Calculated properties

CrAu4 in I4/m, #87, spins parallel | DFT (PBEsol) | net moment 0.7 μB per atom
CaLuCuS3 in Cmcm | MACE-MPA-0 (machine-learned potential) | energy of formation -1.6 eV per atom
MgMnTeO6 in P312, #149 | hybrid DFT (HSE06) (remark: not the ground state) | computed band gap 3.7 eV
Lu3Ru2Zn4 in C2/m, #12 | r²SCAN+SOC | density of states within about 0.2 eV of the Fermi level 0.445 states/eV per atom
Tl4MnHfF12 in R-3m, #166, at 6 GPa | vdW-DF-cx | volume 15 Å³ per atom
FeCo2B in Pnma, #62, +2.4% biaxial strain in the (010) plane | DFT (r2SCAN) | volume 10 Å³ per atom
stannite-type Cu2CdSiTe4, -4.5% biaxial strain in the (100) plane, other dimensions held | DFT (LDA) | energy relative to the unstrained cell 49.63 meV/atom | mean in-plane stress, positive in tension -7.210 GPa
LiRuO3 in R-3, #148 | DFT (r2SCAN) | volume 11 Å³ per atom
ytterbium arsenide (YbAs) in Fm-3m, #225 | DFT (LDA) | volume 22 Å³ per atom [lab value: volume = 23.12 Å³/atom (diffraction)]
CuCoRhF6 in P312, #149 | DFT (r2SCAN) (remark: doubtful: the run may have ended in a false, metastable or unconverged electronic or spin state) | energy of formation -1.8 eV per atom
K4Na2SbBi in P-6m2, -3.6% uniaxial strain along [1-100] | DFT (r2SCAN) | computed smallest direct gap 0.514 eV
LaNiO3 in Imma, #74, -4.5% biaxial strain in the (001) plane, other dimensions held | DFT (r2SCAN) | density of states within about 0.2 eV of the Fermi level 0.241 states/eV per atom | energy relative to the unstrained cell 73.46 meV/atom | mean in-plane stress, positive in tension -25.97 GPa